First-principles data

With vdW-DF-cx, we obtain for monoclinic selenium(IV) chloride in C2/c, monoclinic a volume of 28 Å³ per atom. Measurements on it find a volume of 27.18 Å³/atom (diffraction). With GGA-PBE, we obtain for Ca3Fe2Si3O12 in Ia-3d an elastic constant C33 of 241 GPa, an elastic constant C44 of 71.4 GPa and an elastic constant C66 of 71.4 GPa. As measured, it has a C44 of 85 GPa (andradite, garnet, single crystal, 298 K, 96 mol% andradite). Calculations on skutterudite Fe4CeP12 with optB86b-vdW yield an elastic constant C33 of 361 GPa, an elastic constant C44 of 129 GPa and an elastic constant C66 of 129 GPa. Calculations on C14 ScMn2 in P63/mmc with revTPSS yield an energy of formation of -0.1 eV per atom. Calculations on tetragonal cadmium telluromolybdate in P$\bar{4}$2$_1$m, tetragonal with AM05 yield a volume of 14 Å³ per atom. Measurements on it find a volume of 14.05 Å³/atom (diffraction). Calculations on MgZn2-type GdRu$_2$ with PBE0 yield a spin moment of Gd of 7.26 μB and a spin moment of Ru of 1.06 μB. Calculations on YBCO (Ba2YCu3O7) with rev-vdW-DF2 yield a volume of 13 Å³ per atom. Measurements on it find a volume of 13.24 Å³/atom (diffraction). Calculations on helvine (Be$_3$Mn$_4$Si$_3$O$_{12}$S) with revPBE yield a bulk modulus of 105 GPa. Experiment gives it a bulk modulus of 111 GPa (helvite, single crystal, single-crystal compression). With r²SCAN, we obtain for δ-TiH2 in Fm-3m a lattice constant a of 4.405 Å. Measurements on TiH2 (Fm-3m) find a = 4.458 Å (fcc, X-ray diffraction). With LAK, we obtain for C15 NbCr2 in Fd-3m an isotropic shear modulus of 80.9 GPa, an isotropic Young's modulus of 196 GPa, an isotropic Poisson's ratio of 0.208, an elastic constant C11 of 220 GPa, an elastic constant C12 of 57.5 GPa and an elastic constant C13 of 57.5 GPa. Experimentally, it has a shear modulus of 81.7 GPa (experiment quoted from Thoma et al. 1997), a Young's modulus of 220 GPa (Laves, 298 K, approximate value) and a Poisson's ratio of 0.32 (experiment quoted from Thoma et al. 1997). With optB88-vdW, we obtain for inverse Heusler Fe2CoSi in F-43m a volume of 11 Å³ per atom. Calculations on orthorhombic Al1 Pd2 in Pnma, orthorhombic with AM05 yield a volume of 14 Å³ per atom. With r2SCAN with independent particles and G0W0's gap, where absorption reaches 1 per μm, we obtain for griceite (lithium fluoride) (on the r2SCAN structure) a theoretical optical gap of 14.83 eV. Experiment gives LiF (Fm-3m) a band gap of 14.2 eV (bulk). With an optimally tuned hybrid with spin-orbit coupling, we obtain for orthorhombic Ba2 Bi1 In1 Se5 in Cmc2$_1$, orthorhombic (on the r2SCAN+rVV10 structure) a theoretical band gap of 1.9 eV. Experiment gives it an optical gap of 1.4 eV (powder, 298 K, diffuse reflectance). Calculations on periclase (magnesia) with r²SCAN yield a volume of 9 Å³ per atom. In the lab, it shows a volume of 9.35 Å³/atom (300 K, diffraction). Calculations on AgBiP2S6 in P-1 with revTPSS (remark: it relaxed far from the starting structure) yield a volume of 23 Å³ per atom. In experiments on it, the volume is 21.67 Å³/atom (293 K, diffraction).